Simulation summary

crystal & symmetry & system & method & remark & result & experimental value \\
\hline
orthorhombic ordered W₀.₆Mo₀.₄ & Fmmm, orthorhombic & Nb_W defect (next to 2 Mo and 6 W), 4.76% Nb doping & r²SCAN & - & DOS near EF (about ±0.4 eV) 0.485 states/eV per atom & - \\
1T-VS2 & P-3m1 & sheet, 1 layer & r2SCAN+D3(BJ) & - & DOS near EF (about ±0.2 eV) 0.760 states/eV per atom & - \\
orthorhombic TiNiGe (titanium nickel germanide) & Pnma, orthorhombic & (010) face, 5.6 Å thick & GGA-PBEsol & doubtful: it includes the strain energy of another functional's geometry & surface energy γ 2.63 J m-2 & - \\
W2Se3Te & C2/m & sheet, 2 layers & HSE06@PBE & - & conduction band minimum below the vacuum level 3.13 eV & - \\
Sc2AlRu3 & P-3m1 & - & LAK & - & computed energy gap 0.00 eV & - \\
beta-Co(110) surface & - & 9.8 Å thick & GGA-PBEsol & doubtful & DOS near EF (about ±0.2 eV) 2.614 states/eV per atom & - \\
trigonal Mg₄CdZnO₆ (magnesium cadmium zinc oxide) & P-3m1, trigonal & Al_Zn defect, substitution level 1/4 & GGA-PBE & doubtful: it includes the strain energy of another functional's geometry & substitutional energy -2.19 eV & - \\
orthorhombic IrPdSi₂ (iridium palladium silicide) & Pmn2₁, orthorhombic & - & GGA-PBEsol & - & enthalpy of formation -0.72 eV atom⁻¹ & - \\
orthorhombic ordered Zr₀.₅Ti₀.₅O₂ & Pmma, orthorhombic & - & HSE & - & computed minimum vertical band gap 3.643 eV & Zr0.5Ti0.5O2 (alloy, Pbcn): band gap 3.65 eV (diffuse reflectance at room temperature) \\
rhombohedral Al₂NP & R3m, rhombohedral & neutral Va_P defect, 28 atoms per supercell & DFT-LDA & - & cell spin magnetic moment 0.926 μB; largest on-site spin moment 0.113 μB & - \\
2H graphite (C) & - & two-dimensional structure, 1L nanosheet & r²SCAN & doubtful & electron work function 4.28 eV & C (graphene, P63/mmc): work function 4.5 eV (monolayer, UPS) \\
MgV2O6 & C2/m & - & DFT-LDA & - & a 9.149 Å; lattice parameter b 3.460 Å; cell parameter along the c axis 6.542 Å; mass density 3.910 g/cc; mean nearest-neighbor separation 1.744 Å; cell angle beta (conventional cell) 114.3 deg & a = 9.28, b = 3.501, c = 6.731 Å (powder, X-ray diffraction, on the paper's own axes) \\